Within PET-OMat-S (machine-learned potential), LaGa2 [P6/mmm] (+0.75% biaxial strain in the (0001) plane) is found to have a volume of 24.4 Å3/atom. As measured, unstrained LaGa2 (P6/mmm) has a volume of 23.79 Å³/atom (diffraction). YSc2N3 [#164] (uniaxially strained by +2% along [0001]) was studied in PW91 (remark: without LO-TO splitting), where its ω_max(Γ) equals 591 cm^-1.